Formula; Symmetry; System; experimental value; Functional; Remark; Calculated band gap [eV]
TaMoN; P4/nmm, tetragonal; -; -; HSE12s; -; 0.00
LaYCrN4; P2_1/m, monoclinic; -; -; HSE06 hybrid DFT; -; 2.34
Bi2Se3 (0001); R-3c, rhombohedral; 6.5 Å slab; bulk Bi2Se3 (tetradymite, R-3m): band gap = 0.27 eV (298 K); MS-PBEl; -; 1.07
TaNb2Mo3; Cmmm; (010) surface, 9.2 Å film; -; HISS+SOC; -; 0.00
CaRhSn2 (001); Cmcm, orthorhombic; 7.5 Å slab; -; r2SCAN meta-GGA; -; 0.00
Ti2Cr2CN3 (11-20); R-3m, rhombohedral; 7.4 Å slab; -; PBEsol+DMFT; -; 0.00
BaYBi; I4/mmm, tetragonal; -; -; DFT-LDA; -; 0.00
Cd3S2Te; Imm2; (100) surface, 8.5 Å film; -; HSE06 hybrid DFT; -; 2.47
In4P3As; R3m; (11-20) surface, 6.3 Å film; -; PBEsol+D3(BJ); -; 0.62
Zr2SbP (11-20); P6_3/mmc, hexagonal; 7.6 Å slab; -; BEEF-vdW; -; 0.00
Cd4ZnO5 (11-20); R3m, rhombohedral; 3.5 Å slab; Cd0.8Zn0.2O (alloy, Fm-3m): optical gap = 2.52 eV (film, Optical gap); HISS; -; 2.98
KNaRu2O6 (001); C2/c, monoclinic; 6.8 Å slab; -; DFT (PBEsol); "not the ground state; doubtful: the gap is so narrow that the bands may be crossed or inverted"; 0.09
CsInF3; R-3, rhombohedral; -; -; DFT (PBEsol); -; 2.79
Mg4CuIn; C2/c, monoclinic; -; -; r2SCAN meta-GGA; -; 0.00
BaWFeP2 (100); I-4m2, tetragonal; 3.8 Å slab; -; PBEsol+SOC; -; 0.00
MgLaPd (10-10); P-62m, hexagonal; 19.8 Å slab; -; HISS; -; 0.00
HfTe5; Cm; sheet, 3 layers; bulk HfTe5 (Cmcm): band gap = 0.01 eV (single crystal, 15 K, ARPES); N12-SX; -; 0.65
RbKN6; I422, tetragonal; -; -; HSEsol; -; 5.51
Ba4Sr8MgIn3; I4mm; -; -; DFT (PBEsol); -; 0.00
In2AlF6 (010); C2/m, monoclinic; 10.8 Å slab; -; DFT-LDA; -; 0.00
BaPdSn3; -; slab model of the (100) surface, thickness ≈ 10 Å, Ni substituted for the outermost Pd; -; HSE06 hybrid DFT; -; 0.00
Ba4Ca8AlPb3; Cm; -; -; HSE06 hybrid DFT; -; 0.00
Ta4GaTe3SeS4; R3m, rhombohedral; -; -; HSE06 hybrid DFT; -; 0.00
TaO2; I41/a; (110) surface, 6.8 Å film; TaO2 (P42/mnm): band gap = 0.3 eV (film, spectroscopic ellipsometry); HSE06 hybrid DFT; -; 1.29